Relaxed structures from a DFT study of Ru on Si's site in ZrSiO4 (I41/amd)

They can include metastable forms and reference structures, such as a clean host or a free molecule. Learned potentials proposed many of the starting structures, and made any amorphous part.

A periodic cell (O64RuSi15Zr16, charge -4), relaxed in DD-RSH-CAM with forces of up to 0.16 eV/Å left:
96
Lattice="6.6226 -6.6226 5.988 6.6226 6.6226 5.988 -6.6226 -6.6226 5.988" pbc="T T T"
O -1.22 -1.667 2.655
O 1.213 -1.675 2.707
Si -0.029 -1.711 3.748
O 1.316 0.895 3.765
Zr 3.118 1.657 3.806
O 3.307 -2.885 4.167
O 3.425 -0.484 4.152
O 0.003 -2.973 4.769
O -0.219 -0.61 4.916
Zr 0 -5.121 5.203
Si 3.311 -1.663 5.223
O -4.515 -4.989 5.603
O 4.472 -4.957 5.626
O 2.085 -4.994 5.666
O -2.125 -4.946 5.71
O 4.528 1.679 5.671
O 2.12 1.844 5.796
O 2.086 -1.645 6.268
O 4.493 -1.638 6.31
Zr 6.612 -1.65 6.645
Si -3.38 -4.983 6.74
Si 3.306 -4.963 6.732
Zr -0.017 -1.709 6.717
Zr 6.623 5.113 6.7
Si 3.361 1.704 6.775
O 6.642 -6.231 6.937
O 6.529 -3.576 6.894
O -0.011 -6.189 7.129
O 0.009 -3.79 7.13
O 6.576 0.477 7.114
O 6.613 2.877 7.175
O -3.337 -6.188 7.797
O 3.343 -6.173 7.795
O -3.636 -3.775 7.81
O 3.317 -3.745 7.787
O 3.334 0.462 7.814
O 3.406 2.885 7.874
Zr -3.328 -8.251 8.236
Zr 3.328 -8.26 8.221
Si -0.004 -4.98 8.228
Zr 3.373 -1.658 8.224
Si 6.615 1.651 8.214
O -1.214 -8.239 8.601
O 1.24 -8.215 8.629
Ru 7.248 -4.304 8.581
O -1.206 -1.727 8.611
O 1.239 -1.721 8.623
O 5.412 -1.685 8.643
O 7.896 -1.428 8.6
O -1.231 -4.954 9.27
O 1.218 -4.982 9.282
O 5.417 1.598 9.321
O 7.836 1.618 9.284
O 5.432 -4.895 9.416
Si 6.717 -2.051 9.611
Si 0.001 -8.241 9.662
Zr 3.489 -4.959 9.732
Si 0.012 -1.702 9.673
Zr 3.292 1.656 9.738
Zr 9.944 1.657 9.722
O 3.364 -7.075 10.141
O 9.949 -2.81 10.116
O 3.312 -0.445 10.145
O 3.304 -9.488 10.152
O 3.329 -2.856 10.157
O 9.965 -0.415 10.159
O -0.005 -9.466 10.667
O -0.023 -7.041 10.748
O -0.008 -0.465 10.674
O 0.005 -2.883 10.769
O 6.686 -0.588 10.753
O 6.412 -2.874 11.017
Si 3.314 -8.278 11.213
Zr 6.634 -5.004 11.153
Zr -0.009 -4.94 11.2
Si 3.307 -1.648 11.223
Si 9.942 -1.636 11.214
Zr -0.03 -11.604 11.316
O 2.078 -4.962 11.664
O 4.495 -5.004 11.7
O 2.087 -8.212 12.239
O 4.467 -8.374 12.338
O 2.091 -1.659 12.281
O 8.75 -1.668 12.297
O 4.472 -1.604 12.329
O 11.142 -1.648 12.285
Si 3.278 -4.959 12.73
Zr 6.601 -1.682 12.674
O 6.639 -6.233 13.192
O 6.613 -3.755 13.233
O 3.311 -6.166 13.805
O 3.291 -3.748 13.802
Zr 3.264 -8.247 14.21
Si 6.627 -4.999 14.235
O 5.397 -5 15.293
O 7.862 -4.989 15.279

A periodic cell (O64RuSi15Zr16, charge -3, net moment 1 μB), relaxed in DD-RSH-CAM with forces of up to 0.15 eV/Å left:
96
Lattice="6.6226 -6.6226 5.988 6.6226 6.6226 5.988 -6.6226 -6.6226 5.988" pbc="T T T"
O -1.22 -1.657 2.65
O 1.213 -1.683 2.709
Si -0.031 -1.671 3.742
O 1.375 0.798 3.791
Zr 3.173 1.601 3.809
O 3.486 -0.519 4.149
O 3.298 -2.905 4.171
O -0.001 -2.92 4.786
O -0.256 -0.58 4.915
Zr -0.007 -4.978 5.248
Si 3.312 -1.684 5.226
O -4.509 -5.011 5.592
O 4.48 -4.979 5.623
O 2.087 -4.985 5.68
O -2.119 -4.927 5.708
O 4.546 1.653 5.689
O 2.134 1.855 5.777
O 4.48 -1.666 6.331
O 2.076 -1.632 6.263
Zr 6.588 -1.665 6.637
Si -3.372 -5.015 6.732
Si 3.317 -4.966 6.736
Zr -0.037 -1.672 6.722
Zr 6.623 5.11 6.699
Si 3.359 1.707 6.775
O 6.583 -3.591 6.903
O 6.669 -6.23 6.955
O -0.002 -6.18 7.146
O 0.004 -3.774 7.145
O 6.614 0.454 7.158
O 6.623 2.872 7.162
O -3.292 -6.235 7.77
O 3.351 -6.172 7.807
O -3.628 -3.821 7.814
O 3.324 -3.741 7.784
O 3.317 0.465 7.818
O 3.398 2.894 7.869
Zr -3.326 -8.281 8.23
Zr 3.329 -8.254 8.227
Si 0.005 -4.978 8.243
Zr 3.309 -1.66 8.222
Si 6.619 1.666 8.223
Ru 7.379 -4.46 8.489
O -1.206 -8.259 8.582
O 1.225 -8.225 8.621
O -1.233 -1.716 8.619
O 1.207 -1.701 8.617
O 5.375 -1.633 8.664
O 7.814 -1.65 8.667
O -1.221 -4.957 9.285
O 1.226 -4.971 9.293
O 5.412 1.646 9.32
O 7.83 1.639 9.307
O 5.458 -4.892 9.419
Si -0.009 -8.239 9.665
Zr 3.497 -4.959 9.732
Si -0.011 -1.694 9.681
Si 6.588 -1.653 9.722
Zr 9.938 1.644 9.727
Zr 3.292 1.662 9.733
O 3.305 -2.859 10.137
O 9.938 -2.843 10.12
O 3.303 -0.448 10.146
O 9.919 -0.447 10.14
O 3.285 -9.484 10.157
O 3.347 -7.077 10.157
O -0.03 -9.46 10.676
O -0.022 -0.456 10.681
O -0.024 -7.045 10.756
O -0.001 -2.875 10.773
O 6.608 -2.817 10.84
O 6.603 -0.43 10.787
Zr 6.652 -5.022 11.107
Si 3.294 -8.281 11.228
Zr 0.009 -4.937 11.21
Si 3.305 -1.662 11.216
Si 9.928 -1.659 11.212
Zr -0.024 -11.601 11.309
O 2.091 -4.972 11.657
O 4.509 -5.002 11.702
O 2.077 -8.228 12.278
O 2.106 -1.672 12.291
O 4.513 -1.67 12.279
O 11.13 -1.654 12.281
O 8.729 -1.648 12.291
O 4.454 -8.385 12.352
Si 3.285 -4.983 12.731
Zr 6.615 -1.682 12.699
O 6.64 -6.215 13.176
O 6.605 -3.743 13.169
O 3.279 -6.199 13.805
O 3.293 -3.773 13.808
Zr 3.267 -8.286 14.225
Si 6.62 -4.973 14.211
O 5.389 -4.986 15.266
O 7.847 -4.953 15.265

A periodic cell (O64RuSi15Zr16, net moment 2 μB), relaxed in DD-RSH-CAM with forces of up to 0.33 eV/Å left:
96
Lattice="6.6226 -6.6226 5.988 6.6226 6.6226 5.988 -6.6226 -6.6226 5.988" pbc="T T T"
O -1.197 -1.605 2.65
O 1.209 -1.616 2.667
Si -0.001 -1.64 3.741
Zr 3.342 1.651 3.793
O 3.313 -2.862 4.166
O 3.331 -0.445 4.17
O -0.003 -2.87 4.798
O -0.028 -0.466 4.856
Zr 0 -4.968 5.24
Si 3.313 -1.655 5.24
O 4.503 -4.996 5.625
O -4.504 -4.94 5.626
O -2.099 -4.965 5.682
O 2.098 -4.971 5.682
O 2.13 1.662 5.749
O 4.543 1.653 5.679
O 2.107 -1.655 6.314
O 4.523 -1.637 6.31
Si -3.328 -4.967 6.739
Si 3.328 -4.969 6.739
Zr -0.004 -1.674 6.719
Zr 6.619 -1.625 6.687
Zr 6.625 4.938 6.689
Si 3.35 1.658 6.779
O 6.713 -6.213 6.894
O 6.526 -3.718 6.89
O 0.001 -6.172 7.144
O -0.001 -3.764 7.145
O 6.621 0.45 7.167
O 6.625 2.861 7.168
O -3.351 -6.177 7.813
O 3.362 -6.165 7.83
O -3.364 -3.772 7.83
O 3.352 -3.759 7.813
O 3.354 0.445 7.845
O 3.361 2.871 7.843
Zr -3.317 -8.273 8.235
Zr 3.324 -8.267 8.233
Si 0.001 -4.968 8.223
Ru 6.628 -4.962 8.234
Zr 3.317 -1.663 8.233
Si 6.623 1.656 8.245
O -1.21 -8.237 8.623
O 1.217 -8.229 8.625
O -1.216 -1.706 8.625
O 1.21 -1.698 8.624
O 7.819 -1.708 8.637
O 5.414 -1.697 8.655
O -1.205 -4.969 9.3
O 1.206 -4.966 9.301
O 5.419 1.656 9.324
O 7.827 1.654 9.323
O 7.872 -5.067 9.577
O 5.376 -4.879 9.575
Si 0.003 -8.24 9.689
Si -0.003 -1.695 9.69
Si 6.623 -1.673 9.729
Zr 3.329 1.66 9.749
Zr 3.283 -4.965 9.778
Zr 9.917 1.65 9.75
O 3.322 -9.473 10.144
O 9.924 -0.463 10.144
O 3.306 -7.061 10.164
O 3.292 -2.868 10.158
O 9.94 -2.876 10.164
O 3.309 -0.452 10.154
O 0.008 -9.46 10.719
O -0.007 -0.475 10.72
O -0.001 -7.047 10.789
O 0.002 -2.888 10.789
O 6.651 -2.849 10.842
O 6.625 -0.444 10.786
Zr -0.001 -11.59 11.129
Si 3.308 -8.276 11.228
Zr 0.001 -4.967 11.228
Si 3.31 -1.658 11.228
Si 9.938 -1.66 11.228
Zr 6.623 -4.969 11.327
O 2.08 -4.966 11.667
O 4.493 -4.975 11.736
O 2.092 -8.274 12.292
O 4.505 -8.29 12.313
O 2.1 -1.676 12.298
O 4.516 -1.659 12.302
O 11.153 -1.662 12.292
O 8.74 -1.647 12.312
Zr 6.628 -1.639 12.706
Si 3.273 -4.971 12.767
O 6.622 -6.187 13.169
O 6.624 -3.749 13.168
O 3.262 -6.184 13.831
O 3.269 -3.758 13.832
Zr 3.299 -8.292 14.223
Si 6.623 -4.968 14.222
O 5.403 -4.969 15.275
O 7.842 -4.967 15.276

A periodic cell (O64RuSi15Zr16), relaxed in DD-RSH-CAM:
96
Lattice="6.6226 -6.6226 5.988 6.6226 6.6226 5.988 -6.6226 -6.6226 5.988" pbc="T T T"
O -1.203 -1.621 2.659
O 1.206 -1.622 2.664
Si 0 -1.647 3.741
Zr 3.347 1.654 3.789
O 3.31 -2.86 4.166
O 3.327 -0.445 4.169
O -0.001 -2.869 4.804
O -0.004 -0.459 4.842
Zr 0 -4.968 5.24
Si 3.314 -1.654 5.24
O -4.509 -4.964 5.638
O 4.509 -4.972 5.638
O -2.099 -4.967 5.676
O 2.099 -4.969 5.676
O 2.125 1.655 5.738
O 4.542 1.654 5.681
O 2.108 -1.658 6.314
O 4.523 -1.641 6.311
Si -3.321 -4.968 6.739
Si 3.321 -4.968 6.739
Zr 0 -1.67 6.722
Zr 6.621 -1.621 6.691
Zr 6.624 4.931 6.691
Si 3.343 1.655 6.775
O 6.631 -6.239 6.932
O 6.614 -3.696 6.932
O 0 -6.172 7.145
O 0 -3.763 7.145
O 6.623 0.451 7.167
O 6.623 2.859 7.167
O -3.346 -6.174 7.816
O 3.347 -6.171 7.821
O -3.347 -3.765 7.821
O 3.346 -3.762 7.816
O 3.349 0.444 7.842
O 3.35 2.867 7.841
Zr -3.318 -8.273 8.234
Zr 3.318 -8.273 8.234
Si 0 -4.968 8.223
Ru 6.623 -4.967 8.234
Zr 3.318 -1.663 8.234
Si 6.623 1.655 8.245
O -1.211 -8.242 8.626
O 1.212 -8.24 8.627
O -1.212 -1.695 8.627
O 1.211 -1.694 8.626
O 7.826 -1.692 8.647
O 5.416 -1.691 8.652
O -1.204 -4.968 9.301
O 1.204 -4.968 9.3
O 5.418 1.655 9.323
O 7.827 1.655 9.323
O 5.352 -4.96 9.536
O 7.894 -4.977 9.536
Si 0 -8.248 9.693
Si 0 -1.688 9.693
Si 6.623 -1.666 9.729
Zr 3.325 1.655 9.746
Zr 9.92 1.655 9.746
Zr 3.277 -4.967 9.777
O 3.316 -9.48 10.151
O 3.298 -7.066 10.159
O 3.296 -2.868 10.156
O 9.947 -2.87 10.159
O 3.313 -0.453 10.154
O 9.93 -0.455 10.151
O 0 -9.466 10.73
O 0 -0.47 10.73
O 0 -7.048 10.787
O 0 -2.887 10.787
O 6.627 -2.854 10.83
O 6.624 -0.445 10.792
Zr 0 -11.591 11.144
Si 3.309 -8.276 11.228
Zr 0 -4.968 11.228
Si 3.309 -1.659 11.228
Si 9.937 -1.659 11.228
Zr 6.623 -4.968 11.312
O 2.081 -4.968 11.669
O 4.498 -4.968 11.726
O 2.098 -8.266 12.297
O 4.513 -8.283 12.305
O 2.1 -1.672 12.3
O 4.515 -1.655 12.302
O 8.733 -1.652 12.305
O 11.147 -1.669 12.297
Zr 6.623 -1.643 12.71
Si 3.28 -4.968 12.763
O 6.623 -6.183 13.162
O 6.623 -3.752 13.162
O 3.273 -6.18 13.829
O 3.274 -3.757 13.83
Zr 3.305 -8.286 14.222
Si 6.623 -4.968 14.222
O 5.407 -4.968 15.282
O 7.838 -4.968 15.282

A periodic cell (O64RuSi15Zr16, charge -1, net moment 3 μB), relaxed in DD-RSH-CAM with forces of up to 0.15 eV/Å left:
96
Lattice="6.6226 -6.6226 5.988 6.6226 6.6226 5.988 -6.6226 -6.6226 5.988" pbc="T T T"
O -1.181 -1.59 2.635
O 1.231 -1.633 2.695
Si 0.001 -1.643 3.741
Zr 3.291 1.63 3.81
O 3.326 -2.881 4.189
O 3.358 -0.465 4.161
O -0.007 -2.874 4.798
O -0.093 -0.484 4.868
Zr 0.001 -4.967 5.245
Si 3.308 -1.659 5.242
O 4.484 -5.06 5.617
O -4.483 -4.874 5.616
O -2.092 -4.959 5.686
O 2.092 -4.974 5.687
O 4.54 1.647 5.687
O 2.13 1.69 5.777
O 2.087 -1.64 6.295
O 4.501 -1.608 6.324
Si -3.324 -4.967 6.743
Si 3.324 -4.967 6.743
Zr -0.019 -1.673 6.723
Zr 6.596 -1.678 6.675
Zr 6.648 4.99 6.673
Si 3.357 1.67 6.792
O 6.925 -6.24 6.857
O 6.322 -3.694 6.858
O 0.004 -6.17 7.149
O -0.004 -3.763 7.149
O 6.615 0.446 7.167
O 6.632 2.866 7.167
O -3.334 -6.198 7.788
O 3.378 -6.149 7.85
O -3.377 -3.785 7.849
O 3.335 -3.736 7.788
O 3.346 0.455 7.857
O 3.377 2.887 7.851
Zr -3.308 -8.279 8.238
Zr 3.339 -8.249 8.234
Si 0.001 -4.967 8.235
Ru 6.623 -4.967 8.237
Zr 3.309 -1.654 8.236
Si 6.623 1.656 8.238
O -1.2 -8.244 8.616
O 1.232 -8.213 8.623
O -1.231 -1.72 8.623
O 1.201 -1.69 8.617
O 7.805 -1.721 8.622
O 5.392 -1.678 8.684
O -1.21 -4.975 9.305
O 1.21 -4.958 9.306
O 5.421 1.66 9.325
O 7.825 1.652 9.324
O 7.896 -5.269 9.615
O 5.349 -4.666 9.616
Si 0.014 -8.233 9.681
Si -0.013 -1.701 9.681
Si 6.623 -1.669 9.729
Zr 3.333 -4.94 9.795
Zr 9.919 1.635 9.754
Zr 3.327 1.676 9.751
O 3.338 -9.455 10.134
O 3.265 -2.845 10.149
O 9.908 -0.478 10.134
O 3.323 -7.05 10.174
O 9.923 -2.884 10.174
O 3.297 -0.43 10.177
O 0.035 -9.46 10.696
O -0.034 -0.474 10.696
O -0.008 -7.05 10.787
O 0.009 -2.884 10.787
O 6.63 -0.437 10.786
O 6.715 -2.827 10.857
Zr 0 -11.59 11.156
Si 3.303 -8.27 11.231
Zr -0.001 -4.967 11.228
Si 3.315 -1.652 11.23
Si 9.943 -1.664 11.23
Zr 6.624 -4.967 11.303
O 2.084 -4.958 11.674
O 4.493 -5.002 11.764
O 2.083 -8.288 12.288
O 4.489 -8.304 12.326
O 2.123 -1.703 12.313
O 4.536 -1.671 12.284
O 8.757 -1.63 12.325
O 11.163 -1.645 12.287
Zr 6.644 -1.638 12.711
Si 3.267 -4.981 12.78
O 6.62 -6.19 13.172
O 6.626 -3.744 13.172
O 3.246 -6.198 13.839
O 3.277 -3.767 13.845
Zr 3.284 -8.307 14.226
Si 6.623 -4.967 14.224
O 5.4 -4.97 15.275
O 7.846 -4.964 15.276

A periodic cell (O64RuSi15Zr16, charge +1, net moment 3 μB), relaxed in DD-RSH-CAM:
96
Lattice="6.6226 -6.6226 5.988 6.6226 6.6226 5.988 -6.6226 -6.6226 5.988" pbc="T T T"
O -1.199 -1.612 2.657
O 1.2 -1.612 2.658
Si 0 -1.641 3.746
Zr 3.387 1.656 3.783
O 3.31 -2.855 4.163
O 3.323 -0.436 4.173
O 0 -2.862 4.809
O 0 -0.444 4.839
Zr 0 -4.967 5.242
Si 3.316 -1.651 5.242
O -4.523 -4.967 5.646
O 4.524 -4.967 5.645
O -2.105 -4.967 5.676
O 2.106 -4.967 5.676
O 2.125 1.656 5.721
O 4.544 1.656 5.678
O 2.112 -1.657 6.321
O 4.531 -1.644 6.311
Si -3.326 -4.967 6.739
Si 3.326 -4.967 6.739
Zr 0 -1.675 6.727
Zr 6.623 -1.58 6.702
Zr 6.623 4.892 6.702
Si 3.339 1.656 6.77
O 6.623 -6.198 6.954
O 6.623 -3.734 6.953
O 0 -6.171 7.147
O 0 -3.762 7.146
O 6.623 0.456 7.17
O 6.623 2.856 7.17
O -3.354 -6.167 7.827
O 3.355 -6.167 7.827
O -3.355 -3.767 7.827
O 3.355 -3.767 7.827
O 3.348 0.445 7.838
O 3.348 2.866 7.838
Zr -3.313 -8.276 8.236
Zr 3.314 -8.276 8.236
Si 0.001 -4.967 8.218
Ru 6.623 -4.966 8.236
Zr 3.314 -1.658 8.236
Si 6.623 1.656 8.254
O -1.21 -8.242 8.635
O 1.211 -8.242 8.635
O -1.21 -1.692 8.635
O 1.211 -1.692 8.635
O 5.423 -1.699 8.646
O 7.823 -1.699 8.645
O -1.2 -4.967 9.303
O 1.201 -4.967 9.303
O 5.418 1.656 9.326
O 7.827 1.656 9.326
O 5.391 -4.968 9.519
O 7.855 -4.968 9.519
Si 0 -8.251 9.703
Si 0 -1.683 9.703
Si 6.623 -1.67 9.734
Zr 3.331 1.656 9.746
Zr 9.915 1.656 9.746
Zr 3.237 -4.967 9.771
O 3.313 -9.478 10.152
O 3.301 -7.059 10.162
O 3.301 -2.875 10.161
O 9.946 -2.875 10.162
O 3.313 -0.456 10.152
O 9.933 -0.456 10.151
O 0 -9.464 10.752
O 0 -7.045 10.794
O 0 -2.888 10.795
O 6.623 -2.868 10.827
O 0 -0.469 10.752
O 6.623 -0.45 10.797
Zr 0 -11.589 11.102
Si 3.307 -8.274 11.23
Zr 0 -4.967 11.23
Si 3.307 -1.66 11.23
Si 9.939 -1.66 11.23
Zr 6.623 -4.967 11.359
O 2.079 -4.967 11.666
O 4.498 -4.967 11.709
O 2.092 -8.267 12.299
O 4.511 -8.279 12.309
O 2.092 -1.667 12.299
O 4.512 -1.654 12.309
O 8.735 -1.654 12.309
O 11.154 -1.667 12.299
Zr 6.623 -1.636 12.714
Si 3.284 -4.967 12.758
O 6.623 -6.182 13.168
O 6.623 -3.752 13.167
O 3.275 -6.177 13.826
O 3.275 -3.756 13.826
Zr 3.31 -8.28 14.224
Si 6.623 -4.967 14.224
O 5.408 -4.967 15.281
O 7.838 -4.967 15.281

A periodic cell (O64RuSi15Zr16, charge +4), relaxed in HSE06 with forces of up to 0.25 eV/Å left:
96
Lattice="6.6226 -6.6226 5.988 6.6226 6.6226 5.988 -6.6226 -6.6226 5.988" pbc="T T T"
O 0.441 0.316 1.218
O -1.214 -1.581 2.628
O 1.196 -1.668 2.66
Si -0.024 -1.635 3.74
Zr 3.39 1.657 3.749
O 3.34 -2.885 4.128
O 3.284 -0.437 4.153
O -0.019 -2.852 4.814
O -0.031 -0.364 4.767
Zr -0.006 -4.967 5.247
Si 3.293 -1.671 5.222
O -4.517 -4.964 5.61
O 2.447 -4.965 5.586
O 4.505 1.656 5.638
O -2.071 -4.968 5.677
O 2.063 1.656 5.655
O 2.07 -1.655 6.299
O 4.513 -1.688 6.306
O 5.069 -4.97 6.423
Si -3.308 -4.965 6.718
Zr -0.016 -1.679 6.738
Zr 6.592 -1.488 6.71
Si 3.289 1.656 6.727
Zr 6.591 4.799 6.711
Si 3.455 -4.966 6.84
O 0.038 -6.17 7.117
O 0.037 -3.763 7.116
O 7.052 -3.626 7.212
O 6.578 0.469 7.16
O 6.577 2.842 7.16
O -3.401 -6.165 7.814
O -3.397 -3.765 7.814
O 3.318 0.443 7.801
O 3.319 2.869 7.801
O 3.233 -6.185 7.882
O 3.241 -3.749 7.885
Ru 6.553 -4.97 8.085
Zr -3.311 -8.283 8.22
Zr 3.277 -8.287 8.237
Si -0.031 -4.966 8.191
Zr 3.278 -1.646 8.237
Si 6.584 1.655 8.258
O -1.23 -8.25 8.642
O -1.229 -1.682 8.642
O 5.408 -1.728 8.615
O 7.819 -1.642 8.648
O 1.189 -8.297 8.651
O 1.189 -1.638 8.651
O 5.24 -5.002 9.128
O -1.258 -4.967 9.253
O 1.116 -4.965 9.332
O 7.756 -4.967 9.327
O 5.398 1.655 9.342
O 7.8 1.655 9.324
Zr 9.843 1.657 9.596
Si -0.025 -8.28 9.725
Si -0.024 -1.652 9.726
Si 6.598 -1.677 9.727
Zr 3.342 1.657 9.69
Zr 3.085 -4.965 9.758
O 3.305 -9.5 10.138
O 9.907 -2.873 10.141
O 3.303 -0.431 10.138
O 9.962 -0.425 10.117
O 3.276 -7.056 10.161
O 3.278 -2.875 10.162
O 6.589 -2.951 10.75
O -0.027 -9.501 10.819
O -0.036 -7.046 10.793
O -0.037 -2.886 10.793
O 6.604 -0.462 10.803
O -0.026 -0.431 10.819
Zr 0.119 -11.588 11.025
Si 3.29 -8.285 11.223
Zr -0.061 -4.967 11.208
Si 3.289 -1.647 11.223
Si 9.915 -1.639 11.21
Zr 6.598 -4.968 11.406
O 4.482 -4.966 11.573
O 2.018 -4.965 11.652
O 2.06 -8.276 12.293
O 4.51 -8.297 12.302
O 2.06 -1.657 12.293
O 8.693 -1.657 12.286
O 4.509 -1.634 12.303
O 11.135 -1.621 12.295
Si 3.28 -4.966 12.672
Zr 6.606 -1.631 12.726
O 6.538 -6.181 13.165
O 6.538 -3.752 13.164
O 3.282 -6.178 13.75
O 3.282 -3.754 13.751
Zr 3.312 -8.272 14.208
Si 6.548 -4.966 14.228
O 7.822 -4.965 15.224
O 5.374 -4.966 15.363

A periodic cell (O64RuSi15Zr16, charge +3, net moment 1 μB), relaxed in HSE06 with forces of up to 0.25 eV/Å left:
96
Lattice="6.6226 -6.6226 5.988 6.6226 6.6226 5.988 -6.6226 -6.6226 5.988" pbc="T T T"
O 0.389 0.295 1.203
O -1.208 -1.598 2.634
O 1.21 -1.723 2.662
Si -0.007 -1.655 3.737
Zr 3.356 1.656 3.738
O 3.362 -2.896 4.145
O 3.283 -0.445 4.15
O -0.019 -2.869 4.816
O -0.006 -0.405 4.785
Si 3.304 -1.674 5.225
Zr -0.002 -4.967 5.259
O -4.513 -4.965 5.602
O 2.414 -4.967 5.594
O 2.056 1.656 5.637
O 4.495 1.655 5.63
O -2.076 -4.967 5.676
O 2.083 -1.665 6.3
O 4.524 -1.679 6.309
O 5.042 -4.968 6.406
Si -3.313 -4.966 6.72
Zr -0.009 -1.668 6.729
Zr 6.605 -1.493 6.713
Si 3.275 1.656 6.716
Zr 6.606 4.806 6.714
Si 3.436 -4.967 6.843
O 0.031 -6.173 7.127
O 0.032 -3.761 7.126
O 7.006 -3.6 7.205
O 6.574 0.474 7.15
O 6.571 2.84 7.153
O -3.391 -6.169 7.812
O -3.392 -3.765 7.813
O 3.311 0.443 7.793
O 3.312 2.869 7.793
O 3.226 -6.186 7.882
O 3.231 -3.748 7.882
Ru 6.49 -4.968 8.047
Zr -3.317 -8.278 8.222
Zr 3.283 -8.283 8.236
Si -0.03 -4.966 8.201
Zr 3.283 -1.65 8.235
Si 6.583 1.656 8.253
O -1.231 -8.257 8.64
O 1.194 -8.3 8.648
O -1.231 -1.68 8.64
O 5.414 -1.708 8.623
O 1.194 -1.637 8.648
O 7.833 -1.584 8.651
O -1.261 -4.966 9.261
O 1.126 -4.966 9.333
O 5.287 -4.976 9.29
O 7.721 -4.969 9.332
O 5.396 1.654 9.335
O 7.804 1.656 9.318
Zr 9.852 1.656 9.607
Si -0.023 -8.284 9.719
Si -0.022 -1.651 9.719
Si 6.615 -1.656 9.724
Zr 3.338 1.656 9.689
Zr 3.121 -4.966 9.76
O 3.31 -9.5 10.135
O 9.905 -2.866 10.139
O 3.307 -0.432 10.136
O 9.986 -0.415 10.133
O 3.283 -7.06 10.161
O 3.284 -2.872 10.16
O -0.022 -9.502 10.811
O -0.032 -7.051 10.789
O -0.032 -2.883 10.79
O 6.615 -2.909 10.768
O -0.023 -0.431 10.808
O 6.605 -0.444 10.806
Zr 0.122 -11.591 11.033
Si 3.296 -8.286 11.221
Zr -0.062 -4.967 11.197
Si 3.296 -1.647 11.221
Si 9.927 -1.636 11.213
Zr 6.569 -4.968 11.33
O 4.468 -4.966 11.607
O 2.016 -4.966 11.65
O 2.068 -8.273 12.29
O 4.511 -8.296 12.302
O 2.068 -1.662 12.29
O 4.511 -1.638 12.302
O 8.705 -1.646 12.289
O 11.146 -1.63 12.297
Si 3.262 -4.967 12.686
Zr 6.614 -1.644 12.718
O 6.537 -6.181 13.145
O 6.538 -3.753 13.144
O 3.269 -6.179 13.764
O 3.269 -3.755 13.765
Zr 3.306 -8.279 14.209
Si 6.552 -4.967 14.208
O 7.819 -4.966 15.224
O 5.377 -4.966 15.351

A periodic cell (O64RuSi15Zr16, charge +1, net moment 3 μB), relaxed in HSE06 with forces of up to 0.19 eV/Å left:
96
Lattice="6.6226 -6.6226 5.988 6.6226 6.6226 5.988 -6.6226 -6.6226 5.988" pbc="T T T"
O -1.207 -1.61 2.657
O 1.207 -1.609 2.657
Si 0 -1.637 3.746
Zr 3.384 1.656 3.781
O 3.31 -2.864 4.163
O 3.321 -0.429 4.174
O 0 -2.867 4.808
O 0 -0.434 4.842
Zr 0 -4.968 5.241
Si 3.315 -1.652 5.242
O -4.533 -4.967 5.643
O 4.534 -4.967 5.643
O -2.1 -4.967 5.677
O 2.1 -4.967 5.677
O 2.119 1.656 5.723
O 4.551 1.656 5.678
O 2.104 -1.657 6.322
O 4.538 -1.646 6.311
Si -3.33 -4.967 6.739
Si 3.33 -4.967 6.739
Zr 0 -1.672 6.729
Zr 6.623 -1.583 6.705
Zr 6.623 4.896 6.705
Si 3.341 1.656 6.771
O 6.623 -6.206 6.944
O 6.623 -3.726 6.943
O 0.001 -6.179 7.145
O 0.001 -3.755 7.144
O 6.623 0.45 7.17
O 6.623 2.862 7.171
O -3.357 -6.174 7.828
O 3.358 -6.174 7.828
O -3.358 -3.76 7.828
O 3.358 -3.76 7.828
O 3.35 0.436 7.838
O 3.35 2.876 7.838
Zr -3.315 -8.274 8.236
Zr 3.315 -8.274 8.236
Si 0.001 -4.967 8.216
Ru 6.623 -4.966 8.237
Zr 3.315 -1.659 8.237
Si 6.623 1.656 8.257
O -1.22 -8.239 8.635
O 1.22 -8.239 8.635
O -1.22 -1.695 8.635
O 1.221 -1.695 8.635
O 5.416 -1.702 8.645
O 7.83 -1.703 8.645
O -1.206 -4.967 9.302
O 1.207 -4.967 9.302
O 5.41 1.656 9.328
O 7.836 1.656 9.328
O 5.383 -4.968 9.529
O 7.864 -4.968 9.529
Si 0 -8.249 9.701
Si 0 -1.684 9.701
Si 6.623 -1.674 9.733
Zr 3.329 1.655 9.745
Zr 9.918 1.655 9.745
Zr 3.24 -4.967 9.768
O 3.314 -9.486 10.151
O 3.302 -7.052 10.162
O 3.302 -2.882 10.162
O 9.944 -2.882 10.162
O 3.314 -0.447 10.151
O 9.932 -0.448 10.151
O 0 -9.47 10.75
O 0 -7.039 10.795
O 0 -2.894 10.795
O 6.623 -2.878 10.829
O 0 -0.463 10.75
O 6.623 -0.445 10.796
Zr 0 -11.59 11.098
Si 3.309 -8.275 11.23
Zr 0 -4.967 11.23
Si 3.308 -1.659 11.23
Si 9.938 -1.659 11.231
Zr 6.623 -4.967 11.362
O 2.072 -4.967 11.666
O 4.505 -4.967 11.711
O 2.085 -8.269 12.299
O 4.52 -8.28 12.31
O 2.085 -1.665 12.299
O 4.52 -1.654 12.31
O 8.726 -1.654 12.31
O 11.161 -1.665 12.299
Zr 6.623 -1.638 12.716
Si 3.283 -4.967 12.759
O 6.623 -6.192 13.171
O 6.623 -3.742 13.171
O 3.273 -6.187 13.826
O 3.273 -3.747 13.826
Zr 3.308 -8.281 14.225
Si 6.623 -4.967 14.225
O 5.397 -4.966 15.278
O 7.849 -4.966 15.278
